DFT results

| crystal | symmetry | case | functional | remark | result | lab value |
|---|---|---|---|---|---|---|
| monoclinic AlTi₂BaO₆ | Cm | neutral fluorine interstitial, 30-atom cell | hybrid DFT (HSE06) | - | calculated largest eigenvalue gap in the neighborhood of the Fermi level 1.809 eV; calculated energy gap between occupied and unoccupied states 1.423 eV; M_tot per cell 2 μ_B; maximum site-projected spin moment 0.766 μ_B | - |
| SrAl2As2 | R-3m | In substituting for Al, 1 in 14 | DFT (r2SCAN) | - | calculated largest eigenvalue gap in the neighborhood of the Fermi level 0.443 eV; calculated energy gap between occupied and unoccupied states 0.443 eV | - |
| triclinic ZnCd₅Se₆ | P1 | aluminum dopant on a cadmium site (site 1 of 5), 1 in 10 | DFT (PBEsol) | - | calculated largest eigenvalue gap in the neighborhood of the Fermi level 0.544 eV; calculated energy gap between occupied and unoccupied states 0.000 eV | - |
| PbFCl-type yttrium fluorosulfide | - | tellurium dopant on a sulfur site, 1 in 8 | hybrid DFT (HSE06) | - | calculated largest eigenvalue gap in the neighborhood of the Fermi level 1.925 eV; calculated energy gap between occupied and unoccupied states 1.925 eV | - |
| tetragonal Cd₃BeS₄ | I-42m | zinc dopant on a cadmium site (site 2 of 2), 1 in 12 | DFT (PBEsol) | - | calculated largest eigenvalue gap in the neighborhood of the Fermi level 1.703 eV; calculated energy gap between occupied and unoccupied states 1.703 eV | - |
| MgLa2PtO6 | P21/c | Cu substituting for Mg, 1 in 4 | hybrid DFT (HSE06) | - | calculated largest eigenvalue gap in the neighborhood of the Fermi level 2.075 eV; calculated energy gap between occupied and unoccupied states 2.075 eV; M_tot per cell 1 μ_B; maximum site-projected spin moment 0.771 μ_B | - |
| monoclinic ZnNaRbS₂ | C2/c | - | DD-RSH-CAM | - | calculated largest eigenvalue gap in the neighborhood of the Fermi level 4.540 eV; calculated energy gap between occupied and unoccupied states 4.540 eV | - |
| monoclinic Al₃LaO₆ | C2/c | strontium dopant on a lanthanum site, 1 in 4 | AM05 | - | calculated largest eigenvalue gap in the neighborhood of the Fermi level 3.862 eV; calculated energy gap between occupied and unoccupied states 0.227 eV | - |
| zircon-type ZrSiO₄ | - | beryllium dopant on a silicon site, 25% Be | hybrid DFT (HSE06) | - | calculated largest eigenvalue gap in the neighborhood of the Fermi level 4.647 eV; calculated energy gap between occupied and unoccupied states 0.000 eV; M_tot per cell 2 μ_B; maximum site-projected spin moment 0.382 μ_B | undoped ZrSiO4 (I41/amd): band gap 7.1 eV (estimate from synchrotron-excited luminescence spectra) |
| trigonal SnHf₂S₂Se₄ | P3m1 | arsenic dopant on a selenium site (site 2 of 4), 1 in 16 | HSE06+D3(BJ) | - | calculated largest eigenvalue gap in the neighborhood of the Fermi level 0.620 eV; calculated energy gap between occupied and unoccupied states 0.000 eV | - |
| orthorhombic OsCl₄ (osmium tetrachloride) | Cmmm | neutral chlorine vacancy (1-fold site), 30-atom cell | r²SCAN-L | - | calculated largest eigenvalue gap in the neighborhood of the Fermi level 0.262 eV; calculated energy gap between occupied and unoccupied states 0.190 eV | - |
| RbPO3 | P21/c | - | DFT (LDA) | - | calculated largest eigenvalue gap in the neighborhood of the Fermi level 4.969 eV; calculated energy gap between occupied and unoccupied states 4.969 eV | - |
| trigonal Ga₇InTe₂Se₆ | P3m1 | - | HSE06+D3(BJ) | - | calculated largest eigenvalue gap in the neighborhood of the Fermi level 0.724 eV; calculated energy gap between occupied and unoccupied states 0.724 eV | - |
| triclinic NiSe₂V₂O₁₀ | P-1 | neutral nickel interstitial, 30-atom cell | hybrid DFT (HSE06) | - | calculated largest eigenvalue gap in the neighborhood of the Fermi level 2.545 eV; calculated energy gap between occupied and unoccupied states 2.545 eV; M_tot per cell 6 μ_B; maximum site-projected spin moment 1.759 μ_B | - |
| orthorhombic NbAgCs₂Se₄ | Fddd | tin dopant on a niobium site, 1 in 4 | DFT (r2SCAN) | - | calculated largest eigenvalue gap in the neighborhood of the Fermi level 2.009 eV; calculated energy gap between occupied and unoccupied states 0.000 eV | - |
| monoclinic WSnO₅ | C2 | indium dopant on a tin site, 1 in 4 | hybrid DFT (HSE06) | doubtful | calculated largest eigenvalue gap in the neighborhood of the Fermi level 2.219 eV | - |
| MgY2ZrO6 | P21/c | neutral Mg vacancy, 40-atom cell | DFT (r2SCAN) | - | calculated largest eigenvalue gap in the neighborhood of the Fermi level 4.732 eV; calculated energy gap between occupied and unoccupied states 0.000 eV | - |
| gamma-gallium selenide | R3m | vanadium dopant on a selenium site (site 2 of 2), 1 in 14 | B1WC | doubtful | calculated largest eigenvalue gap in the neighborhood of the Fermi level 1.006 eV; calculated energy gap between occupied and unoccupied states 1.006 eV | undoped GaSe (R3m): band gap 2.1 eV (Photoluminescence) |
| Cu2SiS3 | Cmc21 | B substituting for Si, 1 in 6 | hybrid DFT (HSE06) | - | calculated largest eigenvalue gap in the neighborhood of the Fermi level 2.303 eV; calculated energy gap between occupied and unoccupied states 0.000 eV | undoped Cu2SiS3 (Cc): band gap 2.56 eV (powder) |
| monoclinic AlIn₅As₂Sb₄ | Pm | hafnium dopant on an indium site (site 1 of 5), 1 in 10 | hybrid DFT (HSE06) | - | calculated largest eigenvalue gap in the neighborhood of the Fermi level 0.540 eV; calculated energy gap between occupied and unoccupied states 0.000 eV | - |
| Ba4As2ClI | P2/m | S substituting for Cl, 1 in 4 | AM05 | doubtful: the run may have ended in a false, metastable or unconverged electronic or spin state | calculated largest eigenvalue gap in the neighborhood of the Fermi level 1.494 eV; calculated energy gap between occupied and unoccupied states 0.000 eV | - |
| triclinic La₂Si₂O₇ (lanthanum disilicate) | P1 | sulfur dopant on an oxygen site (site 1 of 14), 1 in 28 | DD-r²SCANH | - | calculated largest eigenvalue gap in the neighborhood of the Fermi level 6.738 eV; calculated energy gap between occupied and unoccupied states 6.738 eV | - |
| tetragonal SnZn₂Se₄ | I-4 | vanadium dopant on a tin site, 1 in 5 | B3LYP | - | calculated largest eigenvalue gap in the neighborhood of the Fermi level 1.926 eV; calculated energy gap between occupied and unoccupied states 1.926 eV; M_tot per cell 1 μ_B; maximum site-projected spin moment 1.098 μ_B | - |
| monoclinic Cd₅S₂Se₃ | C2 | - | hybrid DFT (HSE06) | - | calculated largest eigenvalue gap in the neighborhood of the Fermi level 1.680 eV; calculated energy gap between occupied and unoccupied states 1.680 eV | - |
| tetragonal AlInCu₂Se₄ | I-42m | - | r²SCAN50 | - | calculated largest eigenvalue gap in the neighborhood of the Fermi level 3.763 eV; calculated energy gap between occupied and unoccupied states 3.763 eV | - |
| hexagonal GST-147 | P-3m1 | phosphorus dopant on an antimony site (site 2 of 2), 1 in 12 | r²SCAN50 | - | calculated largest eigenvalue gap in the neighborhood of the Fermi level 1.839 eV; calculated energy gap between occupied and unoccupied states 1.839 eV | GeSb4Te7 (amorphous): optical gap 0.5 eV (film, optical transmission) |
| Cr₂MnO₈ | - | two-dimensional crystal | hybrid DFT (HSE06) | - | calculated largest eigenvalue gap in the neighborhood of the Fermi level 2.962 eV; calculated energy gap between occupied and unoccupied states 2.962 eV; maximum site-projected spin moment 2.672 μ_B | - |
| trigonal HgCdMgS₃ | P3m1 | - | DFT (LDA) | - | calculated largest eigenvalue gap in the neighborhood of the Fermi level 0.706 eV; calculated energy gap between occupied and unoccupied states 0.706 eV | - |
| monoclinic W₂AgErO₈ | C2/m | molybdenum dopant on a tungsten site (4-fold site), 1 in 4 | revPBE0 | doubtful | calculated largest eigenvalue gap in the neighborhood of the Fermi level 4.706 eV; calculated energy gap between occupied and unoccupied states 4.706 eV | - |
| monoclinic GaIn₃Sc₂N₆ | C2/m | - | hybrid DFT (HSE06) | doubtful: the cell's symmetry or starting geometry may have kept it from a lower structure | calculated largest eigenvalue gap in the neighborhood of the Fermi level 1.484 eV; calculated energy gap between occupied and unoccupied states 1.484 eV | - |
| monoclinic PbCdK₂O₄ | P2/m | neutral potassium vacancy (site 2 of 2), 32-atom cell | hybrid DFT (HSE06) | - | calculated largest eigenvalue gap in the neighborhood of the Fermi level 1.588 eV; calculated energy gap between occupied and unoccupied states 0.000 eV; M_tot per cell 1 μ_B; maximum site-projected spin moment 0.139 μ_B | - |
| monoclinic Ba₂P₇Br | P2₁/m | neutral phosphorus vacancy (site 3 of 5), 40-atom cell | hybrid DFT (HSE06) | - | calculated largest eigenvalue gap in the neighborhood of the Fermi level 1.226 eV; calculated energy gap between occupied and unoccupied states 0.723 eV; M_tot per cell 1 μ_B; maximum site-projected spin moment 0.101 μ_B | - |